Task: estimate the rSCAN result for rhombohedral MnPSe₃ in #148 (4 GPa).
Answer: calculated VBM–CBM gap 0.98 eV
Experiment gives MnPSe3 (R-3) at ambient pressure an optical gap of 2.5 eV.

Task: estimate the DFT (LDA) result for monoclinic VTi₂CrC₄ in #12 (-1.6% (100) biaxial strain).
Answer: calculated VBM–CBM gap 0.00 eV

Task: estimate the HSEsol result for ZrSe2 in Fm-3m.
Answer: calculated VBM–CBM gap 0.00 eV
When ZrSe2 (1T, P-3m1) is measured, the band gap is 1.2 eV.

Task: estimate the DFT (PBEsol) result for orthorhombic MnLi₂F₄ in #65.
Answer: calculated VBM–CBM gap 1.91 eV

Task: estimate the HSE06@PBE result for trigonal ordered PtS₁.₅Se₀.₅ in #156 (1 GPa).
Answer: calculated VBM–CBM gap 0.61 eV

Q: What does DFT (PBEsol) give for MnWO4 in Cmmm (spins ferromagnetic)?
A: The calculated VBM–CBM gap is 0.00 eV.

Task: estimate the hybrid DFT (HSE06) result for NaSb in P63/mmc (started as wurtzite).
Answer: calculated VBM–CBM gap 0.00 eV
In the lab, NaSb (monoclinic, P21/c) shows a band gap of 0.8 eV (approximate).

Q: What does GW (G₀W₀@PBE) give for rhombohedral GaLaO₃ (+2.4% (0001) biaxial strain)?
A: The calculated VBM–CBM gap is 4.34 eV.
As measured, unstrained GaLaO3 (orthorhombic perovskite, Pnma) has a band gap of 4.4 eV.

Task: estimate the DFT (LDA) result for Hf2CuAl3 in Cm (-3% biaxial strain in the (001) plane).
Answer: calculated VBM–CBM gap 0.00 eV

Task: estimate the DFT (PBEsol) result for AuCuSn2 in P-3m1 (+1.6% biaxial strain in the (0001) plane).
Answer: calculated VBM–CBM gap 0.00 eV

Q: What does HSE06@PBE give for orthorhombic ordered SrHf₀.₅Zr₀.₅O₃ in #25?
A: The calculated VBM–CBM gap is 5.42 eV.

Q: What does HSE06+D3(BJ) give for TaVO5 in Pm (on the lattice of TaNbO5)?
A: The calculated VBM–CBM gap is 1.57 eV.

Task: estimate the hybrid DFT (HSE06) result for orthorhombic TiPbO₃ in #38.
Answer: calculated VBM–CBM gap 3.32 eV

Task: estimate the HSE06@PBE result for monoclinic HfO₂ (uniaxially strained by -3% along [001]).
Answer: calculated VBM–CBM gap 6.13 eV
Experimentally, unstrained HfO2 (P21/c) has a band gap of 5.9 eV.

Q: What does GW (G₀W₀@PBE) give for ZnO?
A: The calculated VBM–CBM gap is 2.02 eV.
In the lab, it shows a band gap of 3.2 eV (300 K).

Q: What does HSE06@PBE give for monoclinic Zn₃BeTe₄ in #8 (Cm ordered phase, 42% dissimilar pairs)?
A: The calculated VBM–CBM gap is 2.42 eV.

Q: What does PBE+D3(BJ) give for fluorite-type Al₂Au (uniaxially strained by +0.8% along [001])?
A: The calculated VBM–CBM gap is 0.00 eV.
In the lab, unstrained Al2Au (Fm-3m) shows a band gap of 0 eV (a metal, no gap).

Task: estimate the hybrid DFT (HSE06) result for a sheet of BiSbTe3.
Answer: calculated VBM–CBM gap 1.23 eV

Q: What does DFT (LDA) give for MgSn2ZnO4 in P4/nmm (at 3 GPa)?
A: The calculated VBM–CBM gap is 1.27 eV.

Task: estimate the DFT (LDA) result for orthorhombic ordered PbZr₀.₅Ti₀.₅O₃ in #25 (-2.4% (010) biaxial strain).
Answer: calculated VBM–CBM gap 2.12 eV

Task: estimate the DFT (PBEsol) result for monoclinic VCa₂N₃ in #15.
Answer: calculated VBM–CBM gap 1.71 eV

Task: estimate the DFT (PBE) result for 211 MAX phase AlV₂C (ε = +3% along [0001], all other strain components zero).
Answer: calculated VBM–CBM gap 0.00 eV
When unstrained AlV2C (MAX phase, P63/mmc) is measured, the band gap is 0 eV (a metal, no gap).

Q: What does DFT (PBEsol) give for trigonal Cd₄As₂S in #156 (-2% (0001) biaxial strain)?
A: The calculated VBM–CBM gap is 0.00 eV.

Task: estimate the rSCAN result for Ba2TiVO6 in P4/mmm.
Answer: calculated VBM–CBM gap 0.00 eV

Q: What does DFT (PBEsol) give for orthorhombic PbHfMgSrO₆ in #25?
A: The calculated VBM–CBM gap is 1.33 eV.

Q: What does r2SCAN+D3(BJ) give for trigonal Al₃Ga₂InAs₆ in #157?
A: The calculated VBM–CBM gap is 1.35 eV.

Task: estimate the HSE06@PBE result for tetragonal ordered Ge₂.₅Si₀.₅N₄ in #82 (+2% (001) biaxial strain).
Answer: calculated VBM–CBM gap 3.46 eV

Task: estimate the DFT (r2SCAN) result for CsCl-type KBr.
Answer: calculated VBM–CBM gap 4.77 eV
Experimentally, KBr (phase not stated) has a band gap of 7.5 eV (50 K).

Q: What does DFT (PBE) give for Te2Ta2O9 in Fdd2 (on the lattice of Te2V2O9)?
A: The calculated VBM–CBM gap is 2.70 eV.

Q: What does DFT (LDA) give for CSn2 in Imma?
A: The calculated VBM–CBM gap is 0.00 eV.

Q: What does mBJ give for rhombohedral MgSiN₂ in #160?
A: The calculated VBM–CBM gap is 2.28 eV.
When MgSiN2 (wurtzite-type superstructure, orthorhombic, Pna21) is measured, the band gap is 5.6 eV (powder, X-ray absorption and emission spectroscopy).

Q: What does PBE0 give for trigonal C₅Si in #156?
A: The calculated VBM–CBM gap is 2.84 eV.